## PdAu3Ga6 (P3m1), at a pressure of 16 GPa
r²SCAN results
lattice constant a: 3.842 Å
lattice constant c: 12.75 Å
density: 11.37 g/cm³
mean distance to the nearest neighbour: 2.500 Å
shortest distance from Pd to its first shell of neighbours: 2.446 Å
longest distance from Pd to its first shell of neighbours: 2.653 Å

## LuHfNO2 (Imma), at a pressure of 2.5 GPa
r²SCAN results
lattice constant a: 5.576 Å
lattice constant b: 8.110 Å
lattice constant c: 5.533 Å
density: 10.61 g/cm³
mean distance to the nearest neighbour: 2.105 Å
mean distance from the Lu site to its 5 nearest neighbours: 2.303 Å

## Ni5MgAs (P4/mmm)
r²SCAN results
lattice constant a: 3.634 Å
lattice constant c: 6.520 Å
density: 7.573 g/cm³
mean distance to the nearest neighbour: 2.387 Å

## AlBiO3 (C2/m), (001) plane strained biaxially by -2%
r²SCAN results
lattice constant a: 9.470 Å
lattice constant b: 3.792 Å
lattice constant c: 6.747 Å
density: 7.908 g/cm³
mean distance to the nearest neighbour: 1.947 Å
shortest distance from Al to its first shell of neighbours: 1.903 Å
measured: unstrained AlBiO3 (perovskite, R3c): density = 8.201 g/cm³ (from unit-cell volume)

## CoIn2 (Fddd), under uniaxial strain of -1.5% in the [001] direction
r²SCAN results
lattice constant a: 5.185 Å
lattice constant b: 9.508 Å
lattice constant c: 17.42 Å
density: 8.926 g/cm³
mean distance to the nearest neighbour: 2.647 Å
shortest distance from Co to its first shell of neighbours: 2.633 Å
measured: CoIn2 (Fddd): a = 5.3, b = 9.405, c = 17.858 Å (295 K, X-ray diffraction, on the paper's own axes); unstrained CoIn2 (CuMg2 type, Fddd): density = 8.68 g/cm³

## Zr4SiN5 (R-3m), at a pressure of 2 GPa
r²SCAN results
lattice constant a: 3.098 Å
lattice constant c: 40.30 Å
density: 6.888 g/cm³
mean distance to the nearest neighbour: 2.175 Å
shortest distance from N to its first shell of neighbours: 2.038 Å
longest distance from N to its first shell of neighbours: 2.265 Å

## SrCa3Mg4 (P4/mmm)
GGA-PBEsol results
lattice constant a: 5.621 Å
lattice constant c: 7.972 Å
density: 2.011 g/cm³
mean distance to the nearest neighbour: 3.422 Å

## YCrGa5 (P4/mmm), spins ferromagnetic
GGA-PBEsol results
lattice constant a: 4.224 Å
lattice constant c: 6.922 Å
density: 6.582 g/cm³
mean distance to the nearest neighbour: 2.645 Å

## In2Ga2P3Sb (Cm), (010) plane strained biaxially by +1.5%
GGA-PBEsol results
lattice constant a: 13.96 Å
lattice constant b: 4.054 Å
lattice constant c: 7.252 Å
density: 4.794 g/cm³
mean distance to the nearest neighbour: 2.485 Å
shortest distance from In to its first shell of neighbours: 2.509 Å

## CrBiO3 (Pm-3m)
r²SCAN results
lattice constant a: 3.853 Å
density: 8.971 g/cm³
mean distance to the nearest neighbour: 2.086 Å
measured: CrBiO3 (perovskite, C2/c): density = 8.715 g/cm³ (from unit-cell volume)

## Ca4MgIn3 (R-3m)
GGA-PBEsol results
lattice constant a: 5.392 Å
lattice constant c: 26.44 Å
density: 3.959 g/cm³
mean distance to the nearest neighbour: 3.265 Å

## Ce3Pt4Ge2Si2 (Immm), at a pressure of 6 GPa
GGA-PBEsol results
lattice constant a: 3.891 Å
lattice constant b: 4.144 Å
lattice constant c: 24.91 Å
density: 11.59 g/cm³
mean distance to the nearest neighbour: 2.565 Å
shortest distance from Ge to its first shell of neighbours: 2.415 Å

## Ba2SrHf3O9 (P4/mmm)
r²SCAN results
lattice constant a: 4.144 Å
lattice constant c: 12.43 Å
density: 8.102 g/cm³
mean distance to the nearest neighbour: 2.236 Å
shortest distance from Hf to its first shell of neighbours: 2.037 Å
longest distance from Hf to its first shell of neighbours: 2.094 Å

## SrCaAg2F8 (I422)
r²SCAN results
lattice constant a: 5.651 Å
lattice constant c: 10.95 Å
density: 4.707 g/cm³
mean distance to the nearest neighbour: 2.155 Å

## wurtzite-kesterite Ag2ZnSiS4, under uniaxial strain of +3% in the [010] direction
HSE results
lattice constant a: 6.399 Å
lattice constant b: 6.798 Å
lattice constant c: 10.09 Å
density: 4.259 g/cm³
mean distance to the nearest neighbour: 2.267 Å
shortest distance from Si to its first shell of neighbours: 2.130 Å
measured: unstrained Ag2ZnSiS4 (monoclinic, Pc): density = 4.366 g/cm³ (calculated from X-ray cell)

## In2GaAs3 (C2/m), at a pressure of 1 GPa
GGA-PBEsol results
lattice constant a: 5.644 Å
lattice constant b: 5.518 Å
lattice constant c: 16.52 Å
density: 6.769 g/cm³
mean distance to the nearest neighbour: 2.650 Å
shortest distance from In to its first shell of neighbours: 2.748 Å

## In2Al5P3As4 (R3m), at a pressure of 3 GPa
r²SCAN results
lattice constant a: 3.985 Å
lattice constant c: 68.58 Å
density: 4.000 g/cm³
mean distance to the nearest neighbour: 2.417 Å
shortest distance from Al to its first shell of neighbours: 2.330 Å
longest distance from Al to its first shell of neighbours: 2.437 Å

## C6H2F4O2 (P21/c), at 0.5 GPa
HSE06+D3 results
lattice constant a: 6.554 Å
lattice constant b: 4.635 Å
lattice constant c: 10.09 Å
density: 2.094 g/cm³
mean distance to the nearest neighbour: 1.240 Å
shortest distance from H to its first shell of neighbours: 0.985 Å

## TiFe4In (F-43m), (111) plane strained biaxially by +0.8%
GGA-PBEsol results
remark: doubtful
lattice constant a: 6.766 Å
density: 8.280 g/cm³
mean distance to the nearest neighbour: 2.516 Å
shortest distance from In to its first shell of neighbours: 2.790 Å
longest distance from In to its first shell of neighbours: 2.936 Å
strain normal to the (111) plane: -0.567 %

## 1T-platinum diselenide (P-3m1)
r²SCAN+D3(BJ) results
lattice constant a: 3.733 Å
lattice constant c: 5.203 Å
density: 9.336 g/cm³
mean distance to the nearest neighbour: 2.514 Å
shortest distance from Se to its first shell of neighbours: 2.514 Å
longest distance from Se to its first shell of neighbours: 2.514 Å
measured: a = 3.728, c = 5.081 Å (1T), density = 9.53 g/cm³

## Cu4Cd2SnSiS2Se6 (Cm), under uniaxial strain of +1% in the [001] direction
HSE results
lattice constant a: 11.03 Å
lattice constant b: 8.140 Å
lattice constant c: 8.184 Å
density: 5.260 g/cm³
mean distance to the nearest neighbour: 2.361 Å
shortest distance from Sn to its first shell of neighbours: 2.422 Å

## Au4AgGa (Cmmm)
r²SCAN results
lattice constant a: 4.804 Å
lattice constant c: 4.756 Å
density: 15.48 g/cm³
mean distance to the nearest neighbour: 2.791 Å

## CrHfF6 (I4/mmm), AFM stacking of FM (001) layers
r²SCAN results
lattice constant a: 5.660 Å
lattice constant c: 8.515 Å
density: 4.193 g/cm³
mean distance to the nearest neighbour: 1.989 Å

## TaW3Cu2 (Cmmm), under uniaxial strain of -1.5% in the [010] direction
r²SCAN results
lattice constant a: 3.281 Å
lattice constant b: 4.210 Å
lattice constant c: 12.89 Å
density: 16.03 g/cm³
mean distance to the nearest neighbour: 2.643 Å
shortest distance from Cu to its first shell of neighbours: 2.631 Å

## Rh3P2 (P-4m2)
r²SCAN results
lattice constant a: 3.345 Å
lattice constant c: 6.204 Å
density: 8.867 g/cm³
mean distance to the nearest neighbour: 2.316 Å

## Ni3AgO4 (Fm-3m)
PBE+U results
lattice constant a: 9.371 Å

## Ca3CuN2O (P4/mmm)
r²SCAN results
lattice constant a: 3.492 Å
lattice constant c: 8.530 Å
density: 3.637 g/cm³
mean distance to the nearest neighbour: 2.121 Å
shortest distance from Ca to its first shell of neighbours: 2.332 Å
longest distance from Ca to its first shell of neighbours: 2.473 Å

## AgSnBi (F-43m)
r²SCAN results
lattice constant a: 6.912 Å
density: 8.761 g/cm³
mean distance to the nearest neighbour: 2.993 Å

## CuAgAl2Te4 (P1), (001) plane strained biaxially by +2%
HSE results
lattice constant a: 7.703 Å
lattice constant b: 7.702 Å
lattice constant c: 8.606 Å
density: 5.081 g/cm³
mean distance to the nearest neighbour: 2.617 Å
shortest distance from Al to its first shell of neighbours: 2.526 Å

## Ba2La2Cu2Se3S3 (Pm), +1.5% biaxial strain in the (001) plane
HSE results
lattice constant a: 9.108 Å
lattice constant b: 4.266 Å
lattice constant c: 9.012 Å
density: 4.924 g/cm³
mean distance to the nearest neighbour: 2.726 Å
shortest distance from Cu to its first shell of neighbours: 2.332 Å

## Ru4Cu (Immm), (001) plane strained biaxially by +1.2%
r²SCAN results
lattice constant a: 2.724 Å
lattice constant b: 3.770 Å
lattice constant c: 13.12 Å
density: 11.53 g/cm³
mean distance to the nearest neighbour: 2.590 Å
shortest distance from Ru to its first shell of neighbours: 2.560 Å

## SrN6 (P21/m), under uniaxial strain of +1.5% in the [100] direction
r²SCAN results
lattice constant a: 5.384 Å
lattice constant b: 4.016 Å
lattice constant c: 9.426 Å
density: 2.832 g/cm³
mean distance to the nearest neighbour: 1.393 Å
shortest distance from Sr to its first shell of neighbours: 2.701 Å
measured: unstrained SrN6 (Fddd): density = 2.73 g/cm³